HSE06 run on trigonal Mg7Mn5O12 [P3m1] finished: high-frequency dielectric constant = 3.62, refractive index n = 1.90, birefringence = 0.024, below-gap reflectance = 0.097, clamped-ion polarisability = 26.7 Å³ per formula unit
r²SCAN and HSE06 run on BaAg2ZnF8 [P-1] finished: high-frequency dielectric constant = 2.71, lattice contribution to the permittivity ε_latt = 4.72, refractive index n = 1.65, birefringence = 0.231, below-gap reflectance = 0.060, clamped-ion polarisability = 15.8 Å³ per formula unit
HSE06 run on orthorhombic BN [Fmm2] finished: high-frequency dielectric constant = 3.75, refractive index n = 1.94, birefringence = 0.489, below-gap reflectance = 0.102, clamped-ion polarisability = 2.03 Å³ per formula unit; vs observed: BN (cubic): electronic permittivity 4.5 (polycrystal, 298 K, hot-pressed compact of crystallites, infrared reflectivity oscillator analysis); BN (hexagonal layered (hBN), P63/mmc): size of the birefringence 0.9 (single crystal, at 250 nm, optically negative, imaging spectroscopic ellipsometry); BN (phase not stated): refractive index 2.07 (at 1.22e+06 nm, millimetre-wave)
HSE06 run on tetragonal CdBeSe2 [I-42d] finished: high-frequency dielectric constant = 5.99, refractive index n = 2.45, birefringence = 0.082, below-gap reflectance = 0.176, clamped-ion polarisability = 13.2 Å³ per formula unit
HSE06 run on orthorhombic Ca2ZnWN4 [Pmn21] finished: high-frequency dielectric constant = 4.90, refractive index n = 2.21, birefringence = 0.169, below-gap reflectance = 0.143, clamped-ion polarisability = 16.3 Å³ per formula unit
r2SCAN run on B1 AgBr finished: high-frequency dielectric constant = 5.23, lattice contribution to the permittivity ε_latt = 7.19, refractive index n = 2.29, birefringence = 0.000, below-gap reflectance = 0.153, clamped-ion polarisability = 6.76 Å³ per formula unit; vs observed: electronic permittivity 4.6 (from n squared), refractive index 2.252 (bromargyrite, at 589 nm)
HSE06 run on monoclinic GeV3O9 [Cc] finished: high-frequency dielectric constant = 4.14, refractive index n = 2.04, birefringence = 0.073, below-gap reflectance = 0.116, clamped-ion polarisability = 23.1 Å³ per formula unit
r2SCAN run on GaNbO4 [P2/c] finished: high-frequency dielectric constant = 5.02, lattice contribution to the permittivity ε_latt = 19.9, refractive index n = 2.24, birefringence = 0.145, below-gap reflectance = 0.147, clamped-ion polarisability = 8.70 Å³ per formula unit